{"formula": "SrAcAgTe3", "sg": "P2_1/m", "xc": "r2SCAN+rVV10", "Ag 4d orbital occupancy per atom": 9.9, "centroid of the occupied Ag 4d PDOS (E_VBM = 0) [eV]": -3.95, "Ac 6d orbital occupancy per atom": 1.9, "Ac 5f orbital occupancy per atom": 0.5, "centroid of the occupied Ac 5f PDOS (E_VBM = 0) [eV]": -2.54, "Te 5s orbital occupancy per atom": 1.7}
{"formula": "Ag2Te", "sg": "P2_12_12_1", "xc": "r2SCAN", "modulus of rigidity (G) [GPa]": 16.8, "E [GPa]": 45.4, "Poisson's ratio": 0.35, "mass density [g/cm³]": 8.22, "bulk modulus [GPa]": 49.4, "universal anisotropy index A^U": 0.29, "experimental value": "Ag2Te (hessite, P21/c): density = 8.405 g/cm³ (X-ray density); Ag2Te (monoclinic beta-Ag2Te, P21/c): bulk modulus = 66.48 GPa (powder, 300 K, high-pressure XRD)"}
{"formula": "LaAcPd2P2", "sg": "P-3m1", "xc": "r2SCAN", "enthalpy of formation [eV/atom]": -1.41}
{"formula": "Cs3Ge2Cl9", "sg": "P3m1", "xc": "r2SCAN+rVV10", "⟨q_Bader⟩(Cs) [e]": 0.88, "⟨q_Bader⟩(Ge) [e]": 1.52, "⟨q_Bader⟩(Cl) [e]": -0.63}
{"formula": "BaYMg2", "sg": "P4/mmm", "xc": "r2SCAN", "spectral width of the hyperbolic regime [eV]": 0.00, "mean interband ε″ (800–2500 nm)": 29}
{"formula": "C10H8N14Zn", "sg": "P-1", "xc": "r2SCAN+rVV10", "Zn 3d orbital occupancy per atom": 10, "centroid of the occupied Zn 3d PDOS (E_VBM = 0) [eV]": -4.85, "C 2p orbital occupancy per atom": 2.7, "centroid of the occupied C 2p PDOS (E_VBM = 0) [eV]": -5.48, "N 2p orbital occupancy per atom": 3.2, "centroid of the occupied N 2p PDOS (E_VBM = 0) [eV]": -5.07}
{"formula": "CsBr2F7", "sg": "P2_1/c", "xc": "r2SCAN", "average electron effective mass [m0]": 21.00}
{"formula": "NbW2Mo", "sg": "Immm", "xc": "r2SCAN", "absorption cross section per particle volume (C_abs/V) for a small sphere immersed in water, 400 to 700 nm [μm²/μm³]": 11, "absorption cross section per particle volume (C_abs/V) for a small sphere immersed in water, 700 to 1350 nm [μm²/μm³]": 4.1}
{"formula": "LaPdPtGa", "sg": "P-6m2", "xc": "r2SCAN", "N(E_F) [per eV per atom]": 0.45}
{"formula": "ZrGe", "sg": "Fm-3m", "xc": "r2SCAN", "incompressibility [GPa]": 116}
{"formula": "CsLiN2H4S2O6", "sg": "P-1", "xc": "r2SCAN shifted to the HSE06 gap", "threshold energy for direct absorption of 1 per micrometer [eV]": 7.95, "theoretical absorption edge offset above E_g [eV]": 0.68, "threshold energy for direct absorption of 10 per micrometer [eV]": 9.05, "optical absorption coefficient for vertical transitions at a wavelength of 589 nm [per μm]": 0.00, "theoretical maximum power conversion efficiency of a 0.5 μm thick solar cell from direct absorption [%]": 0.0}
{"formula": "EuGa", "sg": "C2/m", "xc": "r2SCAN", "Eu 5d orbital occupancy per atom": 1.6, "occupied Eu 5d band center relative to the Fermi level [eV]": -2.12, "Eu 4f orbital occupancy per atom": 6.8, "occupied Eu 4f band center relative to the Fermi level [eV]": -0.45, "Ga 4s orbital occupancy per atom": 1.1, "occupied Ga 4s band center relative to the Fermi level [eV]": -5.99}
{"formula": "Ca3Ru2Ga9", "sg": "Immm", "xc": "r2SCAN", "reflectance at a wavelength of 450 nm [%]": 51, "reflectance at a wavelength of 550 nm [%]": 51, "reflectance at a wavelength of 633 nm [%]": 52, "reflectance at a wavelength of 650 nm [%]": 51}
{"formula": "Hf3C2", "sg": "R-3m", "xc": "r2SCAN", "remark": "metallic, and in good metals electrons carry most of the heat", "electronic thermal conductivity at 300 K from the Wiedemann–Franz law (PBEsol) [W/(m K)]": 38, "bulk modulus divided by modulus of rigidity": 2.15, "compressional wave velocity [km s⁻¹]": 4.71, "v_t [km s⁻¹]": 2.53, "Debye sound velocity v_D [km s⁻¹]": 2.82, "T_D [K]": 341, "minimum lattice thermal conductivity [W/(m K)]": 0.90}
{"formula": "Zr6Ni16Al7", "sg": "Fm-3m", "xc": "r2SCAN", "real permittivity ε′ at 633 nm": -5.5, "imaginary relative permittivity (2nk) at 633 nm": 25}
{"formula": "SrAu10In2", "sg": "Fmmm", "xc": "r2SCAN", "⟨q_Bader⟩(Sr) [e]": 1.50, "⟨q_Bader⟩(Au) [e]": -0.30, "⟨q_Bader⟩(In) [e]": 0.76}